Benchmark for C4H10CuIN2 (C2/m)

Volume. Experiment gives 10.12 Å³/atom (150 K, diffraction) and 10.32 Å³/atom (293 K, diffraction). Calculations give 9.67 Å³/atom with r2SCAN+rVV10.